DFT results

At the PBE level, a two-dimensional (2D) nanosheet of WSSe (two layers, parallel, S over a hollow) shows a calculated energy gap of 1.0 eV. According to PET-OMAD-S (machine-learned potential), A15 Nb3Sb has an atomic volume of 18 Å3/atom. In experiments on it, the volume is 18.24 Å³/atom (diffraction). According to rev-vdW-DF2, Nb2S2TeSe (space group R3m, no. 160) (2 + 2 superlattice) has an atomic volume of 22 Å3/atom. At the PBEsol level, GaAlAsP (space group Pc) (2 + 2 superlattice) shows a ρ_calc of 3.917 g cm⁻³, an average nearest-neighbour interatomic distance of 2.383 angstrom, a lattice parameter a of 6.451 angstrom, a unit-cell parameter b of 7.850 angstrom, a lattice parameter c of 6.784 angstrom and a cell angle beta (conventional cell) of 90.00 degrees. According to PBEsol, ordered PbTe0.5Se0.5 (space group P4/nmm, no. 129) has an atomic volume of 31 Å3/atom. According to PBEsol, CuRh (space group R-3m, no. 166) (2 + 2 superlattice) has a calculated energy gap of 0.0 eV. According to PBE+D3(BJ), ZrSnSe2S2 (space group P3m1, no. 156) (4 + 4 superlattice) has a ρ_calc of 5.050 g cm⁻³, an average nearest-neighbour interatomic distance of 2.626 angstrom, a lattice parameter a of 3.715 angstrom, a lattice parameter c of 23.76 angstrom, an average bond length from S to its 3 closest atoms of 2.584 angstrom and an average bond length from Se to its 3 closest atoms of 2.684 angstrom. According to PBE+D3(BJ), a two-dimensional (2D) nanosheet of titanium diselenide (two layers, turned 180°, Se over Se) has a workfunction of 5.3 eV. According to PBE0+D3(BJ)-ATM, a two-dimensional (2D) nanosheet of ordered In0.5Ga0.5Te (two layers, turned 180°, Te over Te) (remark: doubtful) has a valence band maximum below the vacuum level of 5.8 eV. According to PBEsol, Fe2Ni2Co (space group P4/m) (1 + 1 superlattice) has a maximum local spin moment of 2.576 μ_B. According to PBE, ordered Cd0.5Zn0.5O (space group P4/mmm, no. 123) (remark: doubtful) has an average DOS within approximately ±0.4 eV of the Fermi level of 0.037 states/eV per atom. At the r2SCAN level, CsSnClI2 (space group Pmmm, no. 47) shows a hole effective mass m_h* harmonically averaged over directions of 0.340 m_0. At the LDA level, In2NaLiO2 (space group P4/mmm) (1 + 1 superlattice) (remark: doubtful: it includes the strain energy of another functional's geometry) shows an E_form of -1.1 eV per atom. According to optB88-vdW, NbWMo6 (space group Pmmm, no. 47) (1 + 1 superlattice) has an average DOS within approximately ±0.4 eV of the Fermi level of 0.565 states/eV per atom, a Voigt–Reuss–Hill shear modulus of 110.5 GPa and an aggregate Young's modulus Y (VRH) of 289.4 GPa. According to HSE06@PBE, a sheet of GaSe (two layers, turned 180°, Se over Ga) has an electron affinity χ of 3.7 eV. At the PET-OMat-S (machine-learned potential) level, MnFeNi2 (space group I4/mmm, no. 139) shows a compression modulus of 94 GPa. According to PBE+D3(BJ), a sheet of MgI2 (two layers, parallel, I over a deeper I) has a bilayer E_bind per unit area of 0.209 J/m^2. According to PBE, PdPtBiSn (space group P-6m2, no. 187) (2 + 2 superlattice) has a ρ_calc of 11.80 g cm⁻³, an average nearest-neighbour interatomic distance of 2.789 angstrom, a lattice parameter a of 4.262 angstrom, a lattice parameter c of 11.26 angstrom, an average bond length from Pd to its 8 closest atoms of 2.832 angstrom and an average bond length from Pt to its 8 closest atoms of 2.827 angstrom. At the PBEsol level, ordered Hf0.5Zr0.5N (space group C2/m, no. 12) shows an E_form of -2.0 eV per atom. At the SevenNet-0 (machine-learned potential) level, Fe2PtPd (space group Pmmm, no. 47) shows an atomic volume of 14 Å3/atom. According to PBEsol, MgNb3 (space group Pm-3n, no. 223) has a lattice parameter a of 5.224 angstrom, a ρ_calc of 7.058 g cm⁻³, an average nearest-neighbour interatomic distance of 2.689 angstrom and an average bond length from Mg to its 12 closest atoms of 2.920 angstrom. At the r2SCAN level, Ti2MoWCN (space group Pmm2, no. 25) (2 + 2 superlattice) shows an atomic volume of 13 Å3/atom. According to LDA, Co4NiCu3 (space group P2) has a magnetization M of 0.9 μB per atom. At the PBEsol level, CdZnSSe (space group P3m1, no. 156) shows an electron effective mass of 0.10 m_0. At the PET-OMat-S (machine-learned potential) level, Ni2Cu2AlIn (space group P3m1) (1 + 1 superlattice) shows a Voigt–Reuss–Hill shear modulus of 37.48 GPa, an aggregate Young's modulus Y (VRH) of 101.3 GPa, an elastic stiffness coefficient c11 of 146.1 GPa, an elastic stiffness coefficient c12 of 92.12 GPa, an elastic stiffness coefficient c13 of 87.20 GPa and an elastic stiffness coefficient c33 of 214.4 GPa. According to GW (G0W0@PBE), Li2TaNbO6 (space group R3, no. 146) (1 + 1 superlattice) has a calculated energy gap of 5.1 eV. According to PBE, AlInGaP2As (space group Pmm2, no. 25) (1 + 1 superlattice) has an E_form of -0.4 eV per atom. According to LDA, Li6O2BrCl (space group P4/mmm) (1 + 1 superlattice) (remark: doubtful) has an electron effective mass of 0.41 m_0. According to PBEsol, TiSiS4 (space group Cmmm, no. 65) has an atomic volume of 18 Å3/atom. At the rVV10 level, a two-dimensional (2D) nanosheet of niobium disulfide shows an E_form of -1.0 eV per atom. At the PET-OMat-S (machine-learned potential) level, MnP-type PdGe (space group Pnma) shows an E_form of -0.4 eV per atom. At the PBE+D3(BJ) level, a two-dimensional (2D) nanosheet of MoSTe (two layers, turned 180°, S over Te) (remark: doubtful) shows a valence band maximum below the vacuum level of 3.3 eV.